{"compound": "TiC", "space_group": "P63/mmc", "lab value": "TiC (Fm-3m): volume = 10.13 Å³/atom (diffraction)", "method": "GFN1-xTB (tight binding)", "atomic volume [Å³ per atom]": 11.6}